DFT results

formula	space group	system	theory	remark	E_f [eV atom⁻¹]	expt.
Pb2GeSiO8	C2/m	-	vdW-DF-C09	-	-1.54	-
BrCl3Na4	I4/mmm, no. 139	-	MACE-MPA-0+D3(BJ) (machine-learned potential)	-	-1.98	-
calcium nickel arsenide (CaNiAs)	I4_1md, no. 109	-	PBE	-	-0.82	-
Rb2BiNbO6	Fm-3m	-	LDA	doubtful: it includes the strain energy of another functional's geometry	-2.09	-
Re2S3Se	Pm, no. 6	-	PBE+D3(BJ)	-	-0.42	-
barium zinc antimonide (Ba2ZnSb2)	Ibam, no. 72	-	PBE+D4	doubtful: it includes the strain energy of another functional's geometry	-0.83	-
tantalum molybdenum selenide (TaMoSe4)	P-3m1, no. 164	-	PET-MAD-S 1.6 (machine-learned potential)	doubtful: it includes the strain energy of another functional's geometry	-0.81	-
yttrium scandium nitride (Y3Sc2N5)	R-3m, no. 166	-	PBEsol	-	-2.18	-
magnesium zinc oxide (MgZnO2)	P4mm, no. 99	-	rev-vdW-DF2	-	-1.83	-
CoPd3SiGe3	Pm	-	LDA	doubtful: it includes the strain energy of another functional's geometry	-0.50	-
intermetallic Al2NiAg	R3m, no. 160	-	r²SCAN	doubtful: it includes the strain energy of another functional's geometry	-0.05	-
rhombohedral BiAlO3	R3c	-	PBE	doubtful: it includes the strain energy of another functional's geometry	-2.02	-
intermetallic CaZrPd2Pb	Cmmm, no. 65	-	revPBE	doubtful: it includes the strain energy of another functional's geometry	-0.53	-
Mn3ZnC	Pm-3m	spins ferromagnetic	PBEsol	-	-0.05	-
intermetallic LiPt7	Fm-3m, no. 225	-	MACE-MPA-0 (machine-learned potential)	-	-0.25	-
SSe5Sr2Zr2	Amm2, no. 38	-	PBE	-	-1.51	-
BaO6SnSrZr	Pmmm, no. 47	-	SevenNet-0 (machine-learned potential)	-	-2.75	-
B7P8Sc	Pmm2, no. 25	-	r2SCAN+D3(BJ)	-	0.06	-
MgMn6Sn6	P6/mmm	-	PBE	-	0.01	-
intermetallic Li4CoAuIn2	R3m, no. 160	-	MACE-MPA-0 (machine-learned potential)	-	-0.25	-
lanthanum telluride (LaTe2)	P4/nmm, no. 129	-	TPSS	doubtful: it includes the strain energy of another functional's geometry	-1.48	-
cubic BaTiO3	Pm-3m	-	WC	-	-3.39	BaTiO3 (P4mm): formation enthalpy -1659.8 kJ/mol (298 K)
zirconium titanium oxide (ZrTiO4)	P2_1/m, no. 11	-	MACE-MPA-0 (machine-learned potential)	-	-3.30	ZrTiO4 (alloy, Pbcn): formation enthalpy -2024 kJ/mol (298 K, oxide-melt solution calorimetry)
lead zirconium titanium oxide (Pb2ZrTiO6)	Fm-3m, no. 225	-	PBEsol	-	-2.43	-
niobium aluminum phosphide (Nb6AlP)	Pm-3, no. 200	-	PBEsol	-	-0.35	-
indium gold antimonide (In2AuSb3)	P-3m1, no. 164	-	PBE	doubtful: it includes the strain energy of another functional's geometry	-0.01	-
thallium gallium titanium sulfide (TlGaTi2S6)	Pmm2, no. 25	-	PET-OMat-S (machine-learned potential)	doubtful: it relaxed to a cell whose proportions differ from the given one's by over 8%	-0.79	-
AsBGaN	P-6m2, no. 187	-	PBE+D3(BJ)	-	0.20	-
lithium bismuth niobium oxide (Li2BiNbO6)	Fm-3m, no. 225	-	revTPSS	-	-1.57	-
CdGeIn2O6	P-6m2, no. 187	-	PBE+D3(BJ)	-	-1.35	-
B4Cr3GdO12	R32, no. 155	-	PBE+U	-	-2.83	-
ZrHfMo2Si4	Pmm2	-	optB88-vdW	-	-0.24	-